First-principles data

Experimentally, unstrained K2SeBr6 (Fm-3m) has a volume of 30.91 Å³/atom (diffraction). With r²SCAN, we obtain for K2SeBr6 [Fm-3m, cubic] (+0.5% [110] uniaxial strain) a mean atomic volume of 32 A^3/atom.
Calculations on Mn3OF5 [P-1, triclinic] with GGA-PBEsol (remark: not the ground state) yield a mean atomic volume of 12 A^3/atom.